Simulation summary

Ag3Sb [Pmmn, orthorhombic] by PBEsol => mean atomic volume 18.6 Å^3/atom [expt.: volume = 19.03 Å³/atom (diffraction)]
zinc-blende GaAs [F-43m, cubic], strained +1.5% in shear between [110] and [001] by GFN1-xTB (tight binding) => softest optical mode frequency at q = 0 (negative if unstable) 209.7 cm⁻¹
CaF2 [Fm-3m, cubic], +1% strain applied along the [001] axis by PBE0@PBE => calculated lowest direct band-gap energy E_dir 10.21 eV [expt.: unstrained CaF2 (Fm-3m): smallest direct gap = 12.1 eV (far-UV reflectance)]
Cd3S2Se [P-3m1] by PBEsol => mean atomic volume 20.5 Å^3/atom